PBE predicts that the (10-10) surface of Zr3Ru3VSi2 [P-62m] (22.9 Å film) has a surface energy γ of 2.54 J m-2.
WC gives N substituting for O (next to 2 Ta) in TaK2SbO6 [P4/mmm] (dopant: N, 16.7%) a net spin magnetisation per cell of 1 μ_B and a maximum atom-resolved spin moment of 0.543 μ_B.
r2SCAN gives the (010) surface of Cd3SSe2 [Imm2] (12.7 Å film) an IP of 6.08 eV.
In experiments on InP (F-43m), the surface energy is 0.86 J/m² ((110) face, fracture surface energy). PBEsol gives the (001) surface of rock-salt InP [Fm-3m] (8.2 Å film) a surface energy γ of 0.54 J m-2.
PBE gives a neutral Ta vacancy (site 1 of 2) in ZrTa4C5 [C2/m] (30-atom cell, from the pure elements) an E_f of 4.23 eV.
In experiments on Ni (Fm-3m), the mean surface energy is 2.28 J/m² (solid-vapor surface). LDA predicts that fcc Ni (111) (thickness t = 6.1 Å) (remark: doubtful: it includes the strain energy of another functional's geometry) has a surface energy γ of 2.91 J m-2.
mBJ gives Al6PSb5 [Pm] a mh* (harmonic average over directions) of 0.252 m_e.
PBEsol predicts that PtRu3 (111) [Pm-3m] (thickness t = 8.8 Å) has a density of states N(E) averaged over approximately EF ± 0.2 eV of 1.323 states/eV per atom.
PBE predicts that In2Al4As5P [Cm] has a conduction-band effective mass of 0.08 m_e.
PBEsol predicts that ordered GaP0.5Sb0.5 (11-20) [P3m1] (thickness t = 6.2 Å) (remark: doubtful: it includes the strain energy of another functional's geometry) has a surface energy γ of 0.54 J m-2.
PBEsol gives Ge substituting for P in Zn2SrP2 [P-3m1] (site fraction 1/12) an a-axis length of 4.047 Å, a unit-cell parameter c of 7.044 Å, an average distance from the dopant site to its 4 nearest neighbors of 2.487 Å and a per-atom volume change ΔV/V0 of 0.752 %.
MACE-MPA-0 (machine-learned potential) predicts that Pb3SnTe2S2 [P4/mmm] (remark: doubtful: the cell and its end members may not have kept one structure) has an E_mix (ref. Pb3SnS4 and Pb3SnTe4, both P4/mmm) of 72.01 meV per atom.
PBEsol gives ordered Zn0.5Cd0.5O [P-4m2] (remark: doubtful: the cell and its end members may not have kept one structure) an E_mix (ref. ZnO and CdO, both F-43m) of 20.78 meV per atom.
r2SCAN predicts that Zn substituting for Li (site 2 of 2) in Li3PSe4 [I-42m] (site fraction 1/12) has a computed largest eigenvalue gap in the neighborhood of the Fermi level of 1.945 eV and a computed electronic gap between occupied and empty levels of 0.000 eV.
PBE gives face-centered cubic Co (remark: doubtful) a density of states N(E) averaged over approximately EF ± 0.4 eV of 1.146 states/eV per atom.
r2SCAN+rVV10 predicts that a two-dimensional (2D) nanosheet of ordered W0.5Mo0.5Te2 [Cm] (2 layers thick) (remark: doubtful) has an IP of 4.99 eV.
PBEsol gives the (110) surface of MgCdSe2 [I-42d] (4.2 Å film) a computed band gap of 2.44 eV.
PBE+D3(BJ) predicts that Ga2In6Se5S3 [Pm] has an E_f of -0.54 eV per atom.
PBEsol gives PbSi5 (110) [C2/m] (thickness t = 7.8 Å) a mean nearest-neighbor separation of 2.411 Å, a film thickness (nucleus to nucleus) of 7.074 Å and a smallest interatomic separation of 2.324 Å.
r2SCAN predicts that Mn substituting for Sc (site 3 of 3) in AlSc3YN5 [Cm] (site fraction 1/9) has a substitution energy of 3.48 eV.
PBE+D3(BJ) gives a sheet of NbOI2 [C2] (1 layer) an IP of 5.24 eV.
r2SCAN gives NbTaO5 [C2/m] a V/N of 13.8 Å³/atom.
PBEsol predicts that Sb substituting for As (next to 2 Hf and 4 Mo) in MoHfAs2 [Imm2] (site fraction 1/18) has a substitution energy of 1.00 eV.
PBE predicts that cubic TaYBa2O6 has a V/N of 15.4 Å³/atom.
PBEsol gives a two-dimensional (2D) nanosheet of ZrTiPTe2 a vacuum work function of 5.04 eV.
HSE06@PBE gives the neutral O vacancy (next to 1 Al, 2 Ga and 1 Zn) in AlGa3Zn2O8 [R-3m] (periodic cell with 28 atoms) a computed largest eigenvalue gap in the neighborhood of the Fermi level of 2.518 eV and a computed electronic gap between occupied and empty levels of 2.518 eV.
PBE predicts that Sb substituting for W in δ-WN (dopant: Sb, 5.56%) has an a-axis length of 2.878 Å, a unit-cell parameter c of 2.992 Å, an average distance from the dopant site to its 6 nearest neighbors of 2.429 Å and a per-atom volume change ΔV/V0 of 3.827 %.
SCAN gives SnCa2Ge2 [P4/mbm] a density of states N(E) averaged over approximately EF ± 0.4 eV of 0.373 states/eV per atom.
rVV10 predicts that PtSe2O5 [C2/c] has an average bond length from Pt to its 4 closest atoms of 2.056 Å.
In experiments on BaSb2O6 (P-31m), a = 5.304, c = 5.76 Å (lower of two quoted experimental values). PBE predicts that BaSb2O6 [P-31m] has an a-axis length of 5.390 Å, a unit-cell parameter c of 5.841 Å, a density of 5.387 g/cm^3, a mean nearest-neighbor separation of 2.105 Å and a smallest interatomic separation of 2.026 Å.
PBEsol gives Ni2ScLuSb2 [R3m] a lowest zone-centre optic mode frequency (negative when imaginary) of 107.1 cm⁻¹.
PET-OMAD-S (machine-learned potential) gives SnGeSeS [Amm2] a highest zone-center phonon frequency of the computed cell of 240.9 cm⁻¹.